Computed values

| Crystal | Symmetry | Case | experimental value | Theory | Remark | Result |
|---|---|---|---|---|---|---|
| o-trizirconium tetranitride | - | - | band gap 1.8 eV (optical absorption) | HSE06 | - | computed band gap E_g 2.00 eV |
| Mn2Fe4CoNi5 | Pmm2 | -0.5% uniaxial strain along [010] | - | HSE06 | - | computed band gap E_g 0.00 eV |
| La₄Sc₄Ge₄CN | #65 | uniaxially strained by +2.4% along [100] | - | PET-OMat-S (machine-learned potential) | - | mean atomic volume 23.1 Å³/atom |
| C8H7NO2 | P21 | - | - | r2SCAN+D3(BJ) | - | lattice parameter b 6.941 Å; lattice parameter c 11.76 Å; density 1.459 g/cm3; average distance from each atom to its closest neighbor 1.131 Å; conventional-cell β 97.87 °; shortest O nearest-neighbour distance 1.225 Å |
| cubic rubidium tantalate | - | - | - | r2SCAN | - | electron band mass 0.42 m_0 |
| YPt₇ | #225 | - | - | WC | doubtful | electronic DOS in a window of about ±0.2 eV centered on the Fermi energy 1.024 states/eV per atom |
| Ni₅Mn₃ | #139 | - | - | LDA | - | magnetic moment 1.57 μ_B/atom |
| Cr₆N | #162 | - | - | PBEsol+DMFT | - | long-time d-shell moment in the paramagnet (maximum over sites) 0.373 μB; largest unscreened (instantaneous) d-shell local moment 2.067 μB; quasi-particle mass in units of the bare band mass 1.452 |
| YCrPd₆ | #123 | - | - | PBEsol | not the ground state | ΔH_f -0.42 eV/atom |
| Na₃TaSe₄ | #121 | - | - | LDA | - | computed E_g (direct) 2.503 eV |
| Sc4PdPt2Ga | R-3m | +1.5% uniaxial strain along [0001] | - | r2SCAN | - | electronic DOS in a window of about ±0.2 eV centered on the Fermi energy 0.518 states/eV per atom; strain energy E_s 1.759 meV per atom; uniaxial normal stress (compression negative) 2.103 GPa |
| CeFe2Al3 | P6/mmm | - | - | LDA | not the ground state; doubtful | mean atomic volume 15.2 Å³/atom |